DFT results

At the revTPSS level, FeOCl (iron oxychloride) in P2/c, #13 (+1% uniaxial strain along [100]) shows a net magnetization of 0.00 μB/atom.
At the r2SCAN meta-GGA level, cubic EuNbO3 shows a net magnetization of 1.33 μB/atom.
According to LDA (VWN), an ultrathin sheet of Fe2PCl has a net magnetization of 1.03 μB/atom.
At the DFT (PBEsol) level, LiSrTiH6 in F-43m, #216 (-1% uniaxial strain along [111]) shows a net magnetization of 0.11 μB/atom.
According to DFT (PBE), ScZr4Fe5In5 in R3m, #160 has a net magnetization of 0.06 μB/atom.
When unstrained Fe0.75Co0.25 (alloy, Im-3m) is measured, the saturation moment per atom is 2.45 μB (magnetization). According to DFT-LDA, CoFe3 in P4/mmm, #123 (+0.75% biaxial strain in the (001) plane) has a net magnetization of 2.22 μB/atom.
At the r2SCAN meta-GGA level, FeCoB2 in P21/m, #11 shows a net magnetization of 0.30 μB/atom.
According to PBE+U, AgCu2CrO4 in C2/c, #15 has a net magnetization of 0.12 μB/atom.
According to DFT (PBE), ErZn5 in P6/mmm (-1.5% uniaxial strain along [0001], other dimensions held) (remark: doubtful: the cells may be in different spin or electronic states, so their differences needn't come from the stated change) has a net magnetization of 0.43 μB/atom.
According to r2SCAN meta-GGA, Mn3VO4F3 in R3, #146 has a net magnetization of 0.00 μB/atom.
According to DFT (PBE), MgNi3C2 in P6422 has a net magnetization of 0.00 μB/atom.
At the r²SCAN+D4 level, TmN in Fm-3m (remark: not the ground state) shows a net magnetization of 1.00 μB/atom.
At the PBE+U level, GdIr4B4 in P42/n, #86 shows a net magnetization of 0.79 μB/atom.
At the PBE+U level, BaV2Ga2O7 in P1, #1 shows a net magnetization of 0.33 μB/atom.
According to PW91, VWS3Se in P3m1, #156 has a net magnetization of 0.13 μB/atom.
At the DFT (PBE) level, MnPtAs in P-62m, #189 (spins alternating (0001) planes) shows a net magnetization of 0.00 μB/atom.